Measurements on ZrCuSiP (P4/nmm) find a = 3.567, c = 9.446 Å. According to DFT (r2SCAN), ZrCuSiP in P4/nmm, tetragonal has a lattice parameter a of 3.577 angstrom, a unit-cell edge length c of 9.512 angstrom, a density ρ of 5.834 g/cm³, an average distance from each atom to its closest neighbor of 2.513 angstrom and a smallest interatomic separation of 2.406 angstrom. According to hybrid DFT (HSE06), Mn3FeSn2F12 in C2, monoclinic has a max. atomic spin moment ms of 4.443 μ_B. According to HISS, a free-standing 2D crystal of CaSn2S5 in Pmmn, orthorhombic (1L nanosheet) has a conduction-band effective mass of 0.31 m₀. According to HISS, WMoSTe3 in Cm, monoclinic has a computed maximum bandgap in the neighbourhood of the Fermi energy of 0.562 eV and a computed electronic gap between occupied and empty levels of 0.562 eV. According to DFT (PBEsol), a (11-20)-oriented surface of PbSnTe2 in R-3m, rhombohedral (slab thickness = 4.5 Å) has an IP of 4.58 eV. At the HSEsol level, CaPd6In6 in C2/m, monoclinic shows a density of states N(E) averaged over approximately EF ± 0.4 eV of 0.390 states/eV per atom. According to PET-OMat-S (machine-learned potential), a substitutional silicon impurity at the arsenic site in Cu2AsO4 in I41/amd, tetragonal (sublattice concentration 1/4) (remark: doubtful: it relaxed to a cell whose proportions differ from the given one's by over 8%) has a substitutional energy of -4.22 eV. When CuInS2 (I-42d) is measured, the ionisation energy is 5.05 eV. According to DFT (r2SCAN), a (010)-oriented surface of CuInS2 in Pna21, orthorhombic (slab thickness = 15.5 Å) has an IP of 5.16 eV. According to DFT (PBEsol), CaPbTeS in P4/mmm has an average volume per atom of 28.7 Å^3/atom. According to DFT (r2SCAN), Fe4CoGa2 in R-3m, rhombohedral (remark: doubtful) has a G_VRH of 64.82 GPa, an aggregate Young's modulus Y (VRH) of 169.7 GPa, a C11 of 273.9 GPa, a C12 of 109.1 GPa, a C13 of 61.85 GPa and a C33 of 321.1 GPa. At the optB88-vdW level, In3S4 in P-1, triclinic shows a density of states N(E) averaged over approximately EF ± 0.4 eV of 0.201 states/eV per atom. At the DFT (r2SCAN) level, the (010) surface of Al2PSb in Pmc21 (14.2 Å film) shows a specific surface energy of 0.65 J/m^2. According to r2SCAN+rVV10, the (001) surface of Mg5Pd6Sn in P2/m (6.6 Å film) has a specific surface energy of 1.43 J/m^2. According to DFT (PBEsol), a substitutional scandium impurity at the tantalum site (6-fold site) in Ta3C2 in R-3m, rhombohedral (sublattice concentration 1/21) has a density of states N(E) averaged over approximately EF ± 0.4 eV of 0.301 states/eV per atom. According to DFT (PBEsol), a (100)-oriented surface of FrCuO2 in Cmcm, orthorhombic (slab thickness = 11.0 Å) has an E_vac − E_CBM of 2.78 eV. According to DFT (r2SCAN), a substitutional lanthanum impurity at the strontium site in melilite-type Sr2MgSi2O7 (sublattice concentration 1/8) has a lattice parameter a of 8.050 angstrom, a unit-cell edge length c of 5.145 angstrom, a mean distance between the dopant and its 8 nearest neighbours of 2.600 angstrom and a change in average atomic volume of 0.558 %.